Q: What does SCAN+rVV10 give for PbH4 (space group I-43m, No. 217)?
A: The volume per atom is 17.0 Å3/atom.

In the lab, unstrained Ta3Au (A15, Pm-3n) shows a band gap of 0 eV (a metal, no gap).
Task: estimate the TASK result for A15 Ta3Au (-1.2% uniaxial strain parallel to [110]).
Answer: computed band-gap energy 0.00 eV

Q: What does HISS+SOC give for BiInTe3 (space group R3m, No. 160)?
A: The computed band-gap energy is 0.30 eV.

Q: What does DFT (PBEsol) give for CoPt2In3 (space group P-3m1, No. 164)?
A: The near-Fermi-level density of states (DOS, window half-width ≈ 0.2 eV) is 0.607 states/eV per atom, the spin polarization near the Fermi level is -43.75 %, the maximum local spin moment is 1.093 Bohr magnetons, the magnetocrystalline anisotropy K per atom (K > 0 for an easy axis) is -0.014 meV/atom, the MCA energy density (+ easy axis, − easy plane) is -0.136 MJ/m³ and the orbital moment of the most magnetic element is 0.095 Bohr magnetons.

Q: What does r2SCAN+D3(BJ) give for HgInPTe (space group R3m, No. 160)?
A: The computed band-gap energy is 0.00 eV.

Task: estimate the r2SCAN meta-GGA result for Mg3Hg3Se2Te4 (space group P3m1, No. 156).
Answer: Debye temperature Θ_D from the average sound velocity 165.4 K

In experiments on C2H4O2SSe (Pc), a = 5.62, b = 5.429 Å (single crystal, 173 K, single-crystal X-ray diffraction, on the paper's own axes).
Task: estimate the HSE06+D3 result for C2H4O2SSe (space group Pc) (-2% uniaxial strain along [010]).
Answer: unit-cell parameter a 5.730 Å, unit-cell edge length b 5.301 Å, c-axis length 8.933 Å, ρ 2.389 g/cm3, avg. NN distance r_NN 1.278 Å and shortest O–X distance (X in the first shell) 1.432 Å

Q: What does HSE06 hybrid DFT give for Sr2BiI (space group R-3m)?
A: The computed band-gap energy is 1.59 eV.

Task: estimate the BLYP result for Ba6Re2N6O (space group R-3, No. 148) ((0001) in-plane biaxial strain of +1.6%).
Answer: computed band-gap energy 0.00 eV

Q: What does DFT (PBEsol) give for Ti4CoCu (space group P4/mmm, No. 123) ((110) in-plane biaxial strain of -0.5%)?
A: The net spin moment is 0.04 μ_B/atom.

Task: estimate the PET-OMat-S (machine-learned potential) result for Ti3Nb3Pb2 (space group R32).
Answer: Hill-averaged shear modulus G_H 23.47 GPa, aggregate Young's modulus Y (VRH) 66.04 GPa, elastic tensor component C11 151.1 GPa, elastic tensor component C12 101.8 GPa, elastic tensor component C13 106.8 GPa and elastic tensor component C33 132.3 GPa

In the lab, unstrained AgCNS (Pnnm) shows a volume of 20.16 Å³/atom (diffraction).
Task: estimate the r2SCAN meta-GGA result for orthorhombic AgCNS ((001) in-plane biaxial strain of +2%).
Answer: volume per atom 20.3 Å3/atom

Task: estimate the DFT (PBEsol) result for tetragonal rutile VO2 (-1.2% uniaxial strain parallel to [110]).
Answer: near-Fermi-level density of states (DOS, window half-width ≈ 0.2 eV) 0.496 states/eV per atom, spin polarization near the Fermi level 86.03 %, maximum local spin moment 1.030 Bohr magnetons, strain energy 2.233 meV/atom and axial stress under uniaxial loading (tensile positive) -5.876 GPa

Task: estimate the HSE06 hybrid DFT result for InB3N4 (space group Amm2) (+1.5% biaxial strain in the (010) plane).
Answer: computed E_g^dir 2.290 eV, hole effective mass m_h* harmonically averaged over directions 0.763 m0, strain energy 7.001 meV/atom and average in-plane stress (σ_xx + σ_yy)/2 (tensile > 0) 7.712 GPa

Q: What does rVV10 give for Ca4PdCuZn2 (space group P-6m2)?
A: The ρ is 3.415 g/cm3, the avg. NN distance r_NN is 2.823 Å, the unit-cell parameter a is 4.382 Å, the c-axis length is 13.48 Å and the Ca-site bond length averaged over the 6 nearest neighbours is 3.116 Å.

Task: estimate the r2SCAN meta-GGA result for Ag2CoSiTe4 (space group I-42m, No. 121).
Answer: ρ 5.772 g/cm3, avg. NN distance r_NN 2.616 Å, unit-cell parameter a 6.034 Å, c-axis length 12.85 Å and Co-site bond length averaged over the 4 nearest neighbours 2.616 Å

Q: What does rVV10 give for CAuClSe (space group Cmcm, No. 63)?
A: The hole effective mass m_h* harmonically averaged over directions is 1.048 m0.

Q: What does rev-vdW-DF2 give for Li3CuI4 (space group Amm2, No. 38)?
A: The hole effective mass m_h* harmonically averaged over directions is 1.086 m0.

Q: What does HSE06 hybrid DFT give for Ga4N2PAs (space group P3m1, No. 156)?
A: The near-Fermi-level density of states (DOS, window half-width ≈ 0.2 eV) is 0.049 states/eV per atom.

Q: What does r2SCAN+rVV10 give for ZrNiPdSi2 (space group I-4m2, No. 119)?
A: The volume per atom is 14.6 Å3/atom.

Task: estimate the SevenNet-0 (machine-learned potential) result for AgAlSiSe4 (space group I-4, No. 82).
Answer: volume per atom 25.6 Å3/atom

Task: estimate the vdW-DF2 result for In4AlP3Bi2 (space group I-4m2).
Answer: B_0 36 GPa

Q: What does r2SCAN meta-GGA give for NaBaAgHfS4 (space group P-42c, No. 112)?
A: The volume per atom is 25.8 Å3/atom.

Task: estimate the HSE06 hybrid DFT result for Cu4Hg2SiGeS8 (space group Amm2).
Answer: computed E_g^dir 1.380 eV

Q: What does MVS give for NaScO2 (space group R-3m, No. 166) (constrained to the NaYbO2 lattice)?
A: The electron effective mass is 1.50 m0.

Task: estimate the DD-r2SCANH result for LiLuH4 (space group I41/a, No. 88).
Answer: computed band-gap energy 4.45 eV

Task: estimate the MACE-MPA-0 (machine-learned potential) result for UPd4Al (space group F-43m, No. 216).
Answer: lowest optical phonon frequency at Γ (imaginary shown as negative) -75.88 cm-1

Task: estimate the DFT (PBEsol) result for SrAg2S2 (space group I41/amd, No. 141) (ε = +1.5% along [100], all other strain components zero).
Answer: computed E_g^dir 1.936 eV

Q: What does HSE06 hybrid DFT give for Mn5Pt (space group Cmmm, No. 65) (sheared by +1.12% between the [001] and [100] axes)?
A: The near-Fermi-level density of states (DOS, window half-width ≈ 0.4 eV) is 0.373 states/eV per atom.

Task: estimate the DD-PBE0 result for BaSr2AlO4F (space group I4/mcm, No. 140).
Answer: computed band-gap energy 7.36 eV

Task: estimate the rVV10 result for C14H8S2 (space group P21/c, No. 14) (constrained to the C14H8Se2 lattice).
Answer: B_0 8 GPa

Q: What does DFT (PBEsol) give for ScAgSe2 (space group P-3m1, No. 164) ((10-10) in-plane biaxial strain of +0.75%)?
A: The volume per atom is 20.9 Å3/atom.